Calculated properties

formula, symmetry, system, method, remark, result, measured
tetragonal Ta2CaPbO6, "I-42m, no. 121", -, GGA-PBE, -, density 8.883 g/cm³; mean distance to the nearest neighbour 2.158 Å; lattice constant a 5.683 Å; lattice constant c 8.163 Å; mean distance from the Pb site to its 12 nearest neighbours 2.867 Å, -
trigonal Ni2Pd5Co3, "P3m1, no. 156", -, GGA-PBE, -, net moment 0.8 μB per atom, -
tetragonal NiCo3Fe4, "P4/mmm, no. 123", +1% uniaxial strain parallel to [110], GGA-PBE, -, net moment 2.2 μB per atom, -
orthorhombic PVO4, "Cmmm, no. 65", with the lattice vectors of PNbO4, HSE, "doubtful: the k-mesh, or the interpolation on it, may be too coarse", net moment 0.2 μB per atom, -
trigonal ordered WS1.5Se0.5, "P-3m1, no. 164", -, PBE+D3(BJ), -, volume 18 Å³ per atom, -
rhombohedral CdGaInO4, "R3m, no. 160", -, PBE+D3(BJ), doubtful: it includes the strain energy of another functional's geometry, energy of formation -1.5 eV per atom, -
YSc3Al2N6, Cm, -0.5% uniaxial strain along [001], PET-MAD-S 1.6 (machine-learned potential), -, volume 11 Å³ per atom, -
tetragonal TiSnSr2O6, "P4/mmm, no. 123", -, GGA-PBE, -, energy of formation -2.6 eV per atom, -
cubic ZrO2, -, -, rev-vdW-DF2, -, volume 11 Å³ per atom, volume 11.34 Å³/atom (diffraction)
trigonal Hg2AsCl, "P3m1, no. 156", -, GGA-PBE, -, lattice constant a 4.543 Å; lattice constant c 7.253 Å; density 6.553 g/cm³; mean distance to the nearest neighbour 2.671 Å, -
monoclinic NiSrBaO3, "C2/c, no. 15", -, r²SCAN, -, largest spin moment on one atom 1.520 μB, -
trigonal ScGaBN3, "P3m1, no. 156", with the lattice vectors of GaAlBN3, r²SCAN, -, mean distance to the nearest neighbour 1.714 Å; mean distance from the Sc site to its 4 nearest neighbours 1.938 Å, -
hexagonal In2ScP2As, "P-6m2, no. 187", -, PBE+D3(BJ), -, energy of formation -0.2 eV per atom, -
orthorhombic ordered TiGe0.5Si1.5, "C222, no. 21", -, MACE-MPA-0 (machine-learned potential), -, volume 15 Å³ per atom, -
tetragonal ordered In0.2Sc0.8N, "I4/m, no. 87", -, r2SCAN+D3(BJ)-ATM, -, volume 12 Å³ per atom, -
orthorhombic Ti2SnBaO6, "Amm2, no. 38", -, GGA-PBEsol, -, volume 13 Å³ per atom, -
In6TeS2Se3, -, "sheet, -1.2% biaxial strain in its plane", HSE06@PBE, doubtful, ionization potential 6.4 eV, -
rhombohedral ZnMgGe2O6, "R3, no. 146", -, SCAN, -, computed band gap 3.2 eV, -
tetragonal Ba2PTaO6, "P4/mmm, no. 123", -, GGA-PBEsol, -, volume 13 Å³ per atom, -
Zr2VRu3Si3, Amm2, -, GGA-PBE, -, energy of formation -0.8 eV per atom, -
cubic perovskite SnCaO3, "Pm-3m, no. 221", -, r²SCAN, -, volume 13 Å³ per atom, volume 12.28 Å³/atom (diffraction)
trigonal ordered Mg0.5Zn0.5O, "P3m1, no. 156", "P3m1 ordered phase, 17% dissimilar pairs", LDA, doubtful: it includes the strain energy of another functional's geometry, energy of formation -2.2 eV per atom, -
Pt3S2Se4, Cm, +2% uniaxial strain along [001], LDA, -, "density of states within about 0.2 eV of the Fermi level 0.198 states/eV per atom; energy relative to the unstrained cell 1.526 meV/atom; uniaxial stress, positive in tension 1.455 GPa", -
hexagonal VTaN2, "P-6m2, no. 187", -, MS2, -, computed band gap 0.0 eV, -